We ran hybrid DFT (HSE06) on CuIr2Ti (I4/mmm) and found that its theoretical band gap is 0.00 eV.

When Ru6HfTa (P4/mmm) is calculated with HISS+SOC, the theoretical band gap is 0.00 eV.

We ran r2SCAN-L on Mo2SiP (P4mm) and found that its theoretical band gap is 0.00 eV.

We ran DFT (r2SCAN) on Al2InAs3 (Imm2) (-3.6% biaxial strain in the (001) plane) and found that its theoretical band gap is 1.44 eV.

When ordered Sc0.4In0.2Al0.4N (R3m) is calculated with hybrid DFT (HSE06), the theoretical band gap is 1.96 eV.

We ran hybrid DFT (HSE06) on SrCaIr4Ge4 (Cmmm) (+1.5% biaxial strain in the (001) plane) and found that its theoretical band gap is 0.00 eV.

When MnPrSi (P4/nmm) is calculated with hybrid DFT (HSE06), the theoretical band gap is 0.00 eV.

When AlIn2LiCl6 (Fm-3m) is calculated with HSE03, the theoretical band gap is 4.05 eV.

We ran DFT (r2SCAN) on SnCu2Ca (R-3m) (on the lattice of CaPd2Sn) and found that its theoretical band gap is 0.00 eV.

We ran hybrid DFT (HSE06) on ordered Ta0.5Nb0.5N (P-62m) and found that its theoretical band gap is 0.00 eV.

When NaSbTe2 (C2/m) is calculated with PBE0, the theoretical band gap is 1.66 eV. In experiments on NaSbTe2 (alloy, Fm-3m), the band gap is 0.47 eV.

When K3ClBr2 (P-3m1) is calculated with TM, the theoretical band gap is 4.60 eV.

When BiRhSe (P2_13) (at 10 GPa) is calculated with PBEsol+DMFT, the theoretical band gap is 0.48 eV.

We ran hybrid DFT (HSE06) on Zr2LaCaO6 (R32) and found that its theoretical band gap is 0.00 eV.

When ZrTe2S6 (C2/m) is calculated with DFT (LDA), the theoretical band gap is 0.88 eV.

When MnCr2Te4 (P-1) is calculated with DFT (PBEsol), the theoretical band gap is 0.00 eV.